Computed values

crystal; space group; system; theory; remark; result; experimental value
HfAl; P4/mmm; -; PBEsol+SOC; -; "density of states within about 0.2 eV of the Fermi level 0.736 states/eV per atom; mean Fermi velocity 5.063 10⁵ m/s"; -
rhombohedral Sc2InGaO6; R3, #146; -; GGA-PBEsol; -; volume 11.4 Å³ per atom; -
Al3N2As; P3m1; -; GGA-PBE; -; volume 13.9 Å³ per atom; -
trigonal ordered Ge0.75Sn0.25; P3m1, #156; -; PET-OMAD-S (machine-learned potential); -; formation energy 0.07 eV per atom; -
monoclinic PtPd3Ge2Si2; Pm, #6; shear strain of +6.75% between the [010] and [001] directions; revTPSS; -; density of states within about 0.2 eV of the Fermi level 0.274 states/eV per atom; -
orthorhombic Li3VO4; Pmn2_1, #31; uniaxial strain ε = +0.8% along [010]; SevenNet-0 (machine-learned potential); -; volume 11.2 Å³ per atom; unstrained Li3VO4 (Pmn21): volume 10.65 Å³/atom (diffraction)
Ag3Cu4Al3; P3m1; +4.5% biaxial strain in the (0001) plane, other dimensions held; r²SCAN; doubtful; energy relative to the unstrained cell 40.94 meV/atom; -
tetragonal AgS4I; I4_1/a, #88; -; PET-OMat-S (machine-learned potential); -; lowest optical phonon at the zone centre (negative if imaginary) -117.1 cm⁻¹; -